[HSE06+D3] H3OI (R3m), on the lattice of H3OBr: average nearest-neighbour interatomic distance = 1.254 Å, average of the 3 shortest interatomic distances from the I site = 2.226 Å
[DFT (r2SCAN)] Ba2SrMgAg2 (No. 139): mass per unit volume = 4.782 g/cm^3, average nearest-neighbour interatomic distance = 3.492 Å, unit-cell edge length a = 5.774 Å, c-axis length = 25.09 Å, average distance from Ba to its 13 nearest neighbors = 3.756 Å, average distance from Sr to its 13 nearest neighbors = 3.753 Å
[DFT (PBEsol)] CaZn3O4 (R3m) (remark: without LO-TO splitting): highest-frequency Γ mode without LO–TO splitting = 597 1/cm
[DFT (PBEsol)] NaLiCd3O4 (No. 8): average electron effective mass = 0.18 m0
[DFT-LDA] CaV2O6 (No. 12), (001)-plane biaxial strain: -4.5%, cell clamped out of plane: strain energy = 20.09 meV/atom, mean in-plane stress σ_∥ (positive = tensile) = -4.712 GPa
[MACE-MPA-0 (machine-learned potential)] Mg2CdZn3S6 (No. 156) (remark: without LO-TO splitting): highest-frequency Γ mode without LO–TO splitting = 323 1/cm
[DFT (PBEsol)] AuInTe2 (No. 115): mean atomic volume = 32.6 Å³/atom
[DFT (PBEsol)] InGa2Al3P6 (P-4m2): wavenumber of the lowest-lying optical phonon at the Brillouin zone centre (negative if imaginary) = 59.37 1/cm, average high-frequency dielectric constant = 9.519, average κ_L at 300 K = 28.29 W/mK, lattice thermal conductivity perpendicular to the c axis at 300 K = 33.32 W/mK, lattice thermal conductivity parallel to c (300 K) = 18.23 W/mK, average lattice thermal conductivity of the isotopically pure crystal at 300 K = 28.64 W/mK
[DFT-LDA] BaSr2CaS4 (Cmmm): computed electronic band gap = 1.90 eV
[DFT-LDA] ordered PbSe0.5Te0.5 (No. 26) (remark: doubtful: it includes the strain energy of another functional's geometry): E_form = -0.27 eV atom⁻¹
[MEAM (force field)] rocksalt NbC: mean atomic volume = 11.9 Å³/atom [measured: volume 11.16 Å³/atom (diffraction)]
[DFT (r2SCAN)] Cd2SnPbGe2P2As2 (No. 1), +1.6% biaxial strain parallel to (100): density of states within about 0.2 eV of the Fermi energy = 0.074 states/eV per atom, strain energy = 3.655 meV/atom, mean in-plane stress σ_∥ (positive = tensile) = 1.432 GPa
[MS0] BaAuIn3 (No. 107): E_form = -0.62 eV atom⁻¹
[GW (G0W0@PBE)] B2 VRu (No. 221), (110)-plane biaxial strain: +3%, cell clamped out of plane: computed electronic band gap = 0.00 eV [measured: unstrained VRu (CsCl type, Pm-3m): band gap 0 eV (a metal, no gap)]
[hybrid DFT (HSE06)] ZrSn3S6Se2 (No. 166), lattice parameters set to TiSn3S6Se2 values: computed electronic band gap = 1.19 eV
[optB88-vdW] TiW2 (No. 227): density of states within about 0.2 eV of the Fermi energy = 0.487 states/eV per atom
[PET-OMAD-S (machine-learned potential)] MgAuAs (No. 186) (remark: without LO-TO splitting): highest-frequency Γ mode without LO–TO splitting = 220 1/cm
[hybrid DFT (HSE06)] MgHgSe2 (R-3m): computed electronic band gap = 1.73 eV
[optB88-vdW] VPd7 (No. 139): density of states within about 0.2 eV of the Fermi energy = 1.013 states/eV per atom
[vdW-DF2] Li2CrOF5 (Cm) (remark: doubtful: it includes the strain energy of another functional's geometry): E_form = -2.84 eV atom⁻¹
[DFT (PBEsol)] Mn2B (No. 140), -1% biaxial strain parallel to (100): wavenumber of the lowest-lying optical phonon at the Brillouin zone centre (negative if imaginary) = 253.6 1/cm
[hybrid DFT (HSE06)] CaCu3B (No. 99): wavenumber of the lowest-lying optical phonon at the Brillouin zone centre (negative if imaginary) = 76.24 1/cm
[DFT (r2SCAN)] In2Ga2P3Bi (No. 35): wavenumber of the lowest-lying optical phonon at the Brillouin zone centre (negative if imaginary) = 50.93 1/cm, average κ_L at 300 K = 12.15 W/mK, average lattice thermal conductivity of the isotopically pure crystal at 300 K = 12.25 W/mK
[r2SCAN+rVV10] Sc4NS3 (No. 65), lattice parameters set to Sc4BS3 values: density of states within about 0.2 eV of the Fermi energy = 0.396 states/eV per atom
[r2SCAN+rVV10] Sn3PtS6Se2 (No. 156): E_form = -0.54 eV atom⁻¹
[SCAN+rVV10] BaB2ZrS3O3 (No. 1): mean atomic volume = 17.5 Å³/atom
[DFT-LDA] BaBe2Sb2 (No. 139) (remark: doubtful: it includes the strain energy of another functional's geometry): E_form = -0.34 eV atom⁻¹
[PET-MAD-S 1.6 (machine-learned potential)] FrPtCl6 (No. 166): c44 = 1.75 GPa, ω_max(Γ) of the simulation cell = 345.5 1/cm, ν_H = 0.419, longitudinal sound velocity v_l (polycrystalline) = 2.339 km s⁻¹, transverse wave speed c_T in a polycrystalline solid = 0.872 km s⁻¹, Debye characteristic temperature from elastic data = 95.42 K
[DFT (r2SCAN)] ordered Ta0.5Nb0.5W3 (No. 123): mean atomic volume = 16.3 Å³/atom
[PBEsol+DMFT] MgTaCo2 (No. 123), -0.8% biaxial strain parallel to (001): computed electronic band gap = 0.00 eV
[PET-OMAD-S (machine-learned potential)] InAl4SbAs4 (No. 160), (11-20)-plane biaxial strain: +1%, cell clamped out of plane (remark: without LO-TO splitting): highest-frequency Γ mode without LO–TO splitting = 353 1/cm
[DFT (PBEsol)] Sc4InSnC2 (P-6m2): resistivity ρ at 300 K = 24.9 μΩ-cm